First-principles data

Formula, Symmetry, Case, Theory, Result, experiment
rock-salt RbCl, Fm-3m, "(001) surface, 13.1 Å film", GGA-PBEsol, surface energy σ 0.12 J m⁻², -
S2Sb2Se, "Pnma, orthorhombic", -, PBE+D3(BJ), calculated band gap Eg 0.94 eV, "S2Sb2Se (alloy, Pnma): band gap = 1.42 eV (film, optical transmission)"
cupric oxide, -, "(101)-oriented slab, thickness ~8 Å, Se replacing the outermost O atoms", r2SCAN meta-GGA, calculated band gap Eg 0.00 eV, -
BaFeNiAl9, P-6m2, -, PET-OMat-S (machine-learned potential), shear sound speed (polycrystalline) 3.907 km s⁻¹; θD from elastic constants 488.5 K, -